How well do first-principles methods describe Ta2Te3 (C2/m)?

Volume
- calculated, r2SCAN+D3(BJ): 26.3 Å³/atom
- calculated, r²SCAN: 27.67 Å³/atom
- calculated, the learned potential PET-MAD, at its own relaxed structure and not DFT's: 27.93 Å³/atom
- calculated, vdW-DF3-opt2: 26.05 Å³/atom
- calculated, r2SCAN+D4: 26.84 Å³/atom
- calculated, r2SCAN+D3: 26.26 Å³/atom
- calculated, vdW-DF-cx: 25.63 Å³/atom
- calculated, r2SCAN+rVV10: 26.47 Å³/atom
- calculated, LDA: 24.88 Å³/atom
- calculated, rev-vdW-DF2: 26.22 Å³/atom
- calculated, rVV10: 27.24 Å³/atom
- calculated, optB86b-vdW: 26.2 Å³/atom
- experiment: 25.83 Å³/atom (diffraction)